DFT results

Formula & Symmetry & System & Functional & Remark & Result & experimental value \\
\hline
Ga₂SeS & No. 156 & ordered, space group P3m1, 0% unlike pairs & optB88-vdW & - & calculated band gap 1.09 eV & - \\
ScCsCl₄ & No. 137 & biaxial ε_∥ = +1%, (001) plane & GGA-PBEsol & - & calculated band gap 4.58 eV & - \\
CaTe & No. 194 & - & MACE-MPA-0 (machine-learned potential) & - & mean atomic volume 40.2 Å^3/atom & CaTe (Fm-3m): volume 31.93 Å³/atom (diffraction) \\
Zr₂CIn MAX phase & No. 194 & - & r²SCAN & - & density 6.971 g cm⁻³; mean nearest-neighbour (NN) spacing 2.523 Å; lattice parameter along the a axis 3.364 Å; unit-cell edge length c 15.04 Å; ⟨d_NN⟩ (In site, 12-fold coordination) 3.273 Å & density 7.1 g/cm³, a = 3.34, c = 14.91 Å (MAX phase) \\
Li5PS4Cl2 & Amm2 & -1.5% uniaxial strain along [010] & rev-vdW-DF2 & - & m_h* (harmonic average over directions) 1.271 mₑ; energy difference ΔE with respect to the unstrained lattice 0.583 meV per atom; uniaxial stress (+ tensile, − compressive) -0.658 GPa & - \\
MgCa₂H₄Sb₂O₁₀ & No. 2 & - & MACE-MPA-0 (machine-learned potential) & - & G_VRH 23.21 GPa; Young's modulus E in the Hill approximation 58.98 GPa; ν_H 0.271; longitudinal sound speed in the polycrystalline material 4.505 km/s; S-wave velocity of the polycrystalline material 2.526 km/s; elastic Debye temperature θ_D 362.6 K & - \\
NbTa₃Li₂Ag₂O₁₂ & No. 146 & biaxial ε_∥ = +1.6%, (0001) plane & GGA-PBEsol & - & energy difference ΔE with respect to the unstrained lattice 3.507 meV per atom; ⟨σ_∥⟩ (tension positive) 3.329 GPa & - \\
SnAl₄O₈ & No. 12 & biaxial ε_∥ = -1.5%, (001) plane & GGA-PBEsol & - & mean atomic volume 10.4 Å^3/atom & - \\
SnHgLi₂ & No. 216 & - & AM05 & doubtful & density of states N(E) averaged over approximately E_F ± 0.2 eV 0.120 states/eV per atom & - \\
MgGe₂ZrO₅ & No. 156 & biaxial ε_∥ = +1.5%, (0001) plane & r²SCAN+rVV10 & - & lattice parameter along the a axis 3.254 Å; density 4.119 g cm⁻³; mean nearest-neighbour (NN) spacing 2.035 Å; smallest first-neighbour distance of germanium 2.057 Å; largest Ge–ligand distance in the first coordination shell 2.061 Å; strain component in the direction normal to (0001) -1.859 % & - \\
NiCo₃Ru₃ & No. 160 & uniaxial [0001] strain of +3%, laterally clamped & GGA-PBEsol & - & net magnetic moment μ 0.70 Bohr magnetons per atom & - \\
SnHf₂Sr₃O₉ & No. 123 & - & GGA-PBE & - & m_h* (harmonic average over directions) 1.349 mₑ & - \\
MnGe₄Se₂Te₃ & No. 107 & -1% axial strain in the [001] direction & SevenNet-l3i5 (machine-learned potential) & - & mean atomic volume 25.0 Å^3/atom & - \\
orthorhombic TiBaO₃ & - & +1.5% biaxial strain in (010), no Poisson relaxation & GGA-PBEsol & - & wavenumber of the lowest-lying optical phonon at the Brillouin zone centre (negative if imaginary) -166.9 1/cm; mean clamped-ion dielectric constant 5.937; polarization-averaged long-wavelength refractive index 2.437 & unstrained TiBaO3 (P4mm): electronic permittivity 5.8 (square of refractive index); unstrained TiBaO3 (orthorhombic, Amm2): refractive index 2.395 (at 589 nm, least principal value) \\
GeSn₇ & No. 215 & -0.8% axial strain in the [110] direction & optB88-vdW & - & density of states N(E) averaged over approximately E_F ± 0.2 eV 0.102 states/eV per atom; energy difference ΔE with respect to the unstrained lattice 0.384 meV per atom; uniaxial stress (+ tensile, − compressive) -0.434 GPa & - \\
PdCs₂Cl₄ & No. 123 & - & GGA-PBEsol & - & calculated lowest direct band-gap energy E_dir 1.752 eV & - \\
InGa₂PBi₂ & No. 119 & biaxial ε_∥ = +3%, (001) plane & GGA-PBEsol & - & mean atomic volume 30.0 Å^3/atom & - \\
Al₄Te₂SeS & No. 156 & biaxial ε_∥ = +1.5%, (0001) plane & B3PW91 & - & calculated lowest direct band-gap energy E_dir 2.171 eV & - \\
PbSc2B2O7 & R32 & +1% uniaxial strain along [0001] & GGA-PBE & - & energy difference ΔE with respect to the unstrained lattice 0.317 meV per atom; uniaxial stress (+ tensile, − compressive) 0.644 GPa & - \\
YF₃ & No. 221 & geometry optimized from trigonal R32 & GGA-PBEsol & - & static dielectric constant 6.3 & YF3 (Pnma): static permittivity 9.723 (along b, 295 K, polarized infrared reflectance) \\
Al₉Co₃Y₂ & No. 63 & - & GGA-PBE & - & net magnetic moment μ 0.00 Bohr magnetons per atom & - \\
TiPbSb₂ & No. 160 & - & GGA-PBE & - & mean atomic volume 36.6 Å^3/atom & - \\
zincblende CdSe & No. 216 & - & TPSS & - & mean atomic volume 29.8 Å^3/atom & CdSe (P63mc): volume 28.05 Å³/atom (diffraction) \\
InScYN₃ & No. 156 & - & MACE-MPA-0 (machine-learned potential) & - & G_VRH 95.36 GPa; Young's modulus E in the Hill approximation 239.2 GPa; elastic tensor component C11 326.1 GPa; elastic tensor component C12 106.3 GPa; elastic tensor component C13 80.55 GPa; elastic tensor component C33 281.2 GPa & - \\
AlGaIn₄N₆ & No. 156 & - & r²SCAN & - & mean atomic volume 14.0 Å^3/atom & - \\
rocksalt CsBr & - & - & PBE+D4+SOC & doubtful: it includes the strain energy of another functional's geometry & formation energy -1.95 eV atom⁻¹ & CsBr (Pm-3m): formation enthalpy -405.8 kJ/mol (298 K) \\
SnPb₄S₅ & No. 139 & lattice parameters set to Pb₄SnSe₅ values & GGA-PBEsol & - & mean nearest-neighbour (NN) spacing 2.966 Å; ⟨d_NN⟩ (S site, 6-fold coordination) 3.036 Å & - \\
Pd₂IrTiSi₄ & No. 6 & +2% biaxial strain in (001), no Poisson relaxation & LDA & - & density of states N(E) averaged over approximately E_F ± 0.2 eV 0.309 states/eV per atom & - \\
MoW₂NbS₈ & No. 156 & external pressure of 2 GPa & PBE+D3(BJ) & - & lattice parameter along the a axis 3.169 Å; unit-cell edge length c 23.53 Å; density 6.596 g cm⁻³; mean nearest-neighbour (NN) spacing 2.412 Å; smallest first-neighbour distance of tungsten 2.406 Å; largest W–ligand distance in the first coordination shell 2.407 Å & - \\
Al₂GaInSe₆ & No. 164 & +3% biaxial strain in (101̄0), no Poisson relaxation & PBE+D3(BJ) & - & density of states N(E) averaged over approximately E_F ± 0.2 eV 0.422 states/eV per atom; energy difference ΔE with respect to the unstrained lattice 10.91 meV per atom; ⟨σ_∥⟩ (tension positive) 2.313 GPa & - \\
Al₃PdNiCe & No. 194 & - & PET-OMat-S (machine-learned potential) & - & mean atomic volume 17.3 Å^3/atom & - \\
ReSnS₄ & No. 187 & - & r²SCAN+rVV10 & - & density of states N(E) averaged over approximately E_F ± 0.2 eV 0.344 states/eV per atom & - \\